[optB88-vdW] Rb2Hf2O5 (P4/mmm): atomic volume = 16.6 Å³ per atom
[PBE] Cd2HgS2Se (P3m1), biaxially strained by +1.6% in the (0001) plane: atomic volume = 28.0 Å³ per atom
[PBEsol] rutile germanium oxide (P4_2/mnm), -1% [001] uniaxial strain: atomic volume = 9.4 Å³ per atom; vs expt.: unstrained GeO2 (P42/mnm): volume 9.20 Å³/atom (diffraction)
[PBE] Ca2SnPCl3 (P4/mmm): atomic volume = 27.4 Å³ per atom